{"compound": "NiCr2SnO6", "space_group": "R3", "system": "+1.5% biaxial strain in the (11-20) plane", "method": "PBEsol", "volume [Å³ per atom]": 10.4}
{"compound": "36H-SiC", "space_group": "P3m1", "method": "CHGNet 0.3.0 (machine-learned potential)", "volume [Å³ per atom]": 10.5, "measured": "volume 10.33 Å³/atom (diffraction)"}
{"compound": "Sr2Rh2GeSi", "space_group": "P4mm", "system": "-1% biaxial strain in the (001) plane", "method": "LDA", "remark": "doubtful: it relaxed to a cell whose proportions differ from the given one's by over 8%", "volume [Å³ per atom]": 22.3}
{"compound": "Hf5Cd4Al", "space_group": "P4/mmm", "system": "+1.5% biaxial strain in the (001) plane", "method": "PBEsol", "volume [Å³ per atom]": 20.0}